Task: estimate the r2SCAN result for MgMnMo2O8 (P-1) (2 + 2 superlattice) (remark: not the ground state).
Answer: net magnetic moment 0.42 μB per atom

Task: estimate the SG4 result for ScInTeSe (Pc) (2 + 2 superlattice).
Answer: volume 26.3 Å³ per atom

Task: estimate the r2SCAN result for Ge4La2PdPt (C2/m) (2 + 2 superlattice).
Answer: volume 21.1 Å³ per atom

Q: What does HSE06 give for CeN4Sr2Zr (P2/m) (1 + 1 superlattice)?
A: The formation energy is -1.39 eV per atom.

Q: What does SCAN give for rutile SnO2 (P42/mnm)?
A: The hole mass (harmonic mean over directions) is 1.408 m_e.

Q: What does HISS give for ordered CaPd2Sn0.5Ge0.5Si (P4mm) (2 + 2 superlattice)?
A: The calculated band gap is 0.00 eV.

Task: estimate the r2SCAN+SOC result for LuY (P-6m2) (3 + 3 superlattice).
Answer: formation energy 0.01 eV per atom

Q: What does r2SCAN give for TiCrAu10 (Pmmm) (1 + 1 superlattice)?
A: The formation energy is -0.12 eV per atom.

Task: estimate the MACE-MPA-0 (machine-learned potential) result for FeNbZr (P4/mmm) (1 + 1 superlattice).
Answer: volume 17.0 Å³ per atom

Q: What does r2SCAN give for TaNbCo6 (P4/mmm) (1 + 1 superlattice)?
A: The formation energy is -0.04 eV per atom.

Q: What does PET-MAD-S 1.6+D3(BJ) (machine-learned potential) give for Se4SrY2 (P2/m)?
A: The volume is 29.7 Å³ per atom.

As measured, Cr2Ti (P63/mmc) has a volume of 14.05 Å³/atom (diffraction).
Task: estimate the PBEsol result for Cr2Ti (Fd-3m).
Answer: volume 13.0 Å³ per atom

Q: What does PBEsol+D3(BJ) give for BrClNP (Cm) (2 + 2 superlattice) (remark: doubtful)?
A: The mean electron effective mass is 3.19 electron masses.

Q: What does HSE06 give for AlFeMn2 (P4/mmm)?
A: The net magnetic moment is 2.27 μB per atom.

Task: estimate the PBEsol result for MnCu4ZnInGa (P4mm) (2 + 2 superlattice).
Answer: formation energy 0.01 eV per atom

Q: What does optPBE-vdW give for a free-standing 2D crystal of InSb2Te4?
A: The work function is 4.91 eV.

Task: estimate the r2SCAN+D3(BJ) result for a free-standing 2D crystal of SeTe2.
Answer: calculated band gap 0.92 eV

Q: What does PBEsol give for AlTa4TiW2 (P4/mmm) (2 + 2 superlattice)?
A: The density of states within about 0.4 eV of the Fermi level is 0.945 states/eV per atom.

Task: estimate the PET-OMat-S (machine-learned potential) result for CoIrZr4 (I422).
Answer: formation energy -0.48 eV per atom

Q: What does r2SCAN give for ordered Y3Ru2Zn0.5Cd0.5 (P4/mmm) (1 + 1 superlattice) (remark: doubtful: differences from other cells or methods may come from unequal k-meshes, smearings or other settings)?
A: The mean distance from Zn to its 14 nearest neighbours is 3.244 Å and the mean distance from Cd to its 14 nearest neighbours is 3.406 Å.

Q: What does MACE-MPA-0 (machine-learned potential) give for Fe2Ni2V (C2/m) (remark: not the ground state)?
A: The volume is 11.6 Å³ per atom.

Task: estimate the PBEsol result for ordered CsBa0.5Sr0.5Sb (Pmma) (2 + 2 superlattice).
Answer: mean electron effective mass 0.24 electron masses

Q: What does PBEsol+DMFT give for CoLaPSi (P4/nmm)?
A: The largest lasting moment of a d shell in the paramagnet is 0.251 μB, the largest instantaneous moment of a d shell is 1.382 μB and the mass enhancement of the quasiparticles is 1.328.

Task: estimate the r2SCAN+rVV10 result for MoNi3Cu2Pd2 (Pmm2) (1 + 1 superlattice) (remark: doubtful: it includes the strain energy of another functional's geometry).
Answer: formation energy 0.12 eV per atom